DFT results

Calculations on GaBP2 (space group No. 115) with PBEsol yield a min. optical phonon freq. at Γ (imag. as negative) of 161.9 1/cm, an average lattice thermal conductivity at 300 K of 78.33 W m-1 K-1, an in-plane (⊥ c) lattice thermal conductivity at 300 K of 87.34 W m-1 K-1, a phonon thermal conductivity along the c-axis at 300 K of 60.32 W m-1 K-1 and a κ_l,avg (300 K, no isotope scattering) of 85.77 W m-1 K-1.

With PBEsol, we obtain for Mg2AuSn (space group P4/mmm) a ρλ along the c-axis of 10.21 10⁻¹⁶ Ω m².

Calculations on TiVSi (space group No. 129) with MACE-MPA-0 (machine-learned potential) (remark: doubtful: the cell is unstable against strain in DFT) yield a bulk modulus of 138 GPa.

With PBEsol, we obtain for NiAs-type IrSn ((11-20)-plane biaxial strain: +0.5%) a volume of 19.3 Å³/atom. In experiments on unstrained IrSn (P63/mmc), the volume is 19.05 Å³/atom (diffraction).

With r2SCAN, we obtain for cesium alanate (space group No. 216) (remark: without LO-TO splitting) a top zone-centre optical mode of 1804 1/cm.

With r2SCAN0, we obtain for geikielite (magnesium metatitanate) (space group No. 148) a theoretical bandgap of 6.33 eV. Experimentally, it has a band gap of 3.7 eV (geikielite).

Calculations on AuNCO (space group Cmcm) with rSCAN (remark: doubtful: it includes the strain energy of another functional's geometry) yield an enthalpy of formation of 0.37 eV atom⁻¹.

With PBEsol, we obtain for AgSnGaF6 (space group No. 143) ((0001)-plane biaxial strain: -3%) a theoretical bandgap of 3.39 eV.

Calculations on Ta3NbCo2 (space group Fmm2) with PET-OMat-S (machine-learned potential) (remark: without LO-TO splitting) yield a top zone-centre optical mode of 300 1/cm.

With r2SCAN, we obtain for Au2Cu2InSn (space group I4mm) a volume of 17.9 Å³/atom.

With PET-OMat-S (machine-learned potential), we obtain for BaZn2Sb (space group No. 99) an enthalpy of formation of -0.23 eV atom⁻¹.

Calculations on ZnSbP (space group No. 24) (at the lattice parameters of ZnAsP) with LDA yield a DOS within ~0.2 eV of E_F of 0.012 states/eV per atom.

Calculations on Mo2Nb2CN3 (space group No. 25) with LDA yield a theoretical bandgap of 0.00 eV.

Calculations on SbGa3P3As (space group No. 160) with optB86b-vdW (remark: doubtful: it includes the strain energy of another functional's geometry) yield an enthalpy of formation of -0.14 eV atom⁻¹.

Calculations on SnB2O3Cl2 (space group No. 157) with HSE06+BSE yield a ground-state direct-exciton binding energy of 0.631 eV and a refractive index at 589 nm including excitonic effects of 2.345.

Calculations on Mg3SnTe4 (space group P4/mmm) with HSE12s yield a Hill-averaged shear modulus G_H of 30.38 GPa, a VRH Young's modulus of 75.47 GPa, a C11 of 83.80 GPa, a C12 of 37.35 GPa, a C13 of 23.00 GPa and a C33 of 105.0 GPa.